First-principles data

With PBEsol, we obtain for Pt4SiGe3 (space group Pm) a formation energy of -0.56 eV/atom.
With PBEsol, we obtain for CdZnSnO4 (space group P2/m) a volume of 12.0 Å³/atom.
With HSE06+D3(BJ), we obtain for NbS<sub>3</sub>Te<sub>3</sub>W<sub>2</sub> (space group Cm) (remark: doubtful: it includes the strain energy of another functional's geometry) a formation energy of -0.63 eV/atom.
With r2SCAN, we obtain for BaCF<sub>2</sub>MnO<sub>3</sub> (space group P6<sub>3</sub>/m) (alternating spin-up and spin-down (0001) planes) a lattice constant a of 4.915 Å, a lattice constant c of 9.830 Å, a density of 4.687 g/cm³ and a mean distance to the nearest neighbour of 1.765 Å. As measured, BaCF2MnO3 (P63/m) has a = 4.912, c = 9.919 Å (diffraction).
With r2SCAN, we obtain for SiGe7 (space group P-4m2) (at 4.5 GPa) a change in volume of -5.170 %.
Calculations on RaSSrTe (space group R3m) with r2SCAN+rVV10 yield a hole mass (harmonic mean over directions) of 0.517 m_e.
With WC, we obtain for YbCd2P2 (space group P-3m1) (remark: doubtful: the average over energy may be far from the value at the Fermi level itself, and can even change the other way) a density of states within about 0.2 eV of the Fermi level of 0.567 states/eV per atom.
With r2SCAN, we obtain for Cd<sub>2</sub>S<sub>3</sub>Te<sub>2</sub>Zn<sub>3</sub> (space group R3m) a mean electron effective mass of 0.16 m_e.
Calculations on Ba<sub>5</sub>Se<sub>4</sub>Te (space group I4/m) with WC yield a calculated smallest direct gap of 1.883 eV.
Calculations on silver (space group Im-3m) (at 2 GPa) with TM yield a calculated band gap of 0.00 eV. In experiments on Ag (Fm-3m) at ambient pressure, the band gap is 0 eV (a metal, no gap).
Calculations on In<sub>3</sub>SbTe<sub>6</sub> (space group P2<sub>1</sub>/m) with r2SCAN yield a formation energy of -0.32 eV/atom.
With WC, we obtain for NiRhTe (space group F-43m) a density of states within about 0.2 eV of the Fermi level of 1.077 states/eV per atom and a mean Fermi velocity of 3.820 10⁵ m/s.
With HSE06, we obtain for Mo<sub>12</sub>NbTa (space group R-3) (+0.75% (0001) biaxial strain) a calculated band gap of 0.00 eV.
With HSE06, we obtain for GaPd<sub>2</sub>Pt<sub>6</sub> (space group Imm2) a volume of 14.9 Å³/atom.
Calculations on Cd<sub>7</sub>Gd<sub>3</sub> (space group Cmmm) with r2SCAN yield a longitudinal speed of sound in a polycrystal of 3.092 km/s, a transverse speed of sound in a polycrystal of 1.479 km/s and an elastic Debye temperature of 171.8 K.
With PBEsol, we obtain for MgIn2HfO6 (space group R-3) (on the lattice of MgLa2HfO6) an elastic constant C33 of 149.7 GPa, an elastic constant C44 of 54.76 GPa, a Poisson's ratio (Hill average) of 0.261, a longitudinal speed of sound in a polycrystal of 5.017 km/s, a transverse speed of sound in a polycrystal of 2.853 km/s and an elastic Debye temperature of 403.4 K.